r2SCAN run on ZrVAs (space group I4/mmm, no. 139) finished: bulk modulus = 164 GPa
r²SCAN+rVV10 run on Tl2MnO4 (space group Fddd, no. 70) finished: max. atomic moment = 0.92 μ_B, μ_0M_s = 0.10 T, absolute spin polarisation at the Fermi level = 100 %, energy gain of the FM state over the most stable alternative spin configuration = 17.3 meV per magnetic atom
a Pourbaix diagram (r²SCAN, with tabulated energies of ions and oxides) run on K5Ni2O6 (space group Cm, no. 8), pH: 14 finished: energy above the Pourbaix hull at pH = 14 and E = 1.23 V = 0.57 eV atom⁻¹, mole fraction of constituent elements other than O and H leached or evolved as gas at 1.23 V, pH 14 = 71 %, volume of O-bearing solid corrosion products normalized to the volume of material consumed (pH 14, 1.23 V) = 0.2
PBE run on ScNbCo2Sb2 (space group P-4m2, no. 115) finished: volume = 18.1 Å^3/atom